Computed values

Compound, Symmetry, Case, Theory, Remark, Result, experimental value
Co₂AgCu₄(100) surface, #12, slab thickness = 5.3 Å, PET-OMat-S (machine-learned potential), -, surface energy 1.82 J/m2, -
In₂GaAlO₆, #8, -, SevenNet-0 (machine-learned potential), -, highest zone-centre vibration of the computed cell 720.2 cm⁻¹, -
In₃P₂As, #8, "neutral As-site vacancy (VAs), 30-site supercell, all Δμ = 0 relative to the elemental phases", PET-OMat-S (machine-learned potential), -, formation energy 2.15 eV, -
ScCu₂InO₄(010) surface, #12, slab thickness = 4.8 Å, HSE06, -, electron affinity 3.10 eV, -
AlB₂N₃, #9, -, r2SCAN, -, shortest distance between two atoms 1.431 Å, -
CdI2-type iron diiodide, -, "two-dimensional crystal, 1 monolayer", LDA, -, work function 5.12 eV, -
Pt₂Ni₃, #12, -, PET-OMat-S (machine-learned potential), -, formation energy -0.08 eV/atom, -
CoPd(001) surface, #12, slab thickness = 13.1 Å, r2SCAN, doubtful: it includes the strain energy of another functional's geometry, surface energy 1.71 J/m2, -
Pb3Sn, P63/mmc, "(0001) surface, 11.3 Å film", PW91, -, density of states within about 0.2 eV of the Fermi level 0.524 states/eV per atom, -
GaAlSb2, Cm, "(010) surface, 4.4 Å film", LDA, doubtful: it includes the strain energy of another functional's geometry, surface energy 0.59 J/m2, -
Zn₂CdGa₂GeO₈, #8, -, PBE, -, density 5.906 g/cm³; mean distance to the nearest neighbour 1.970 Å; lattice constant a 17.72 Å; lattice constant b 3.199 Å; lattice constant c 5.804 Å; β of the conventional cell 94.52 °, -
ZrSn₃O₈, #148, -, rigid-ion Morse (force field), -, bulk modulus 242 GPa, -
Ca₂Mn₃O₈, #12, -, PBE, -, largest spin moment on one atom 2.925 μB, "ordered moment = 2.5 μB (for Mn, give or take 0.2, the larger of two Mn sites' moments, at 4 K, by neutron diffraction, on a powder)"
TaMoS₄, #187, "I substituting for S (IS) (next to 3 Mo), 1/36 substitution", PBE+D3(BJ), -, density of states within about 0.4 eV of the Fermi level 0.292 states/eV per atom, -
WMoSi₄(100) surface, #12, slab thickness = 3.9 Å, PBE, -, density of states within about 0.2 eV of the Fermi level 1.133 states/eV per atom, -
ThReB₄, #65, -, PET-OMat-S (machine-learned potential), -, volume 11.2 Å³/atom, -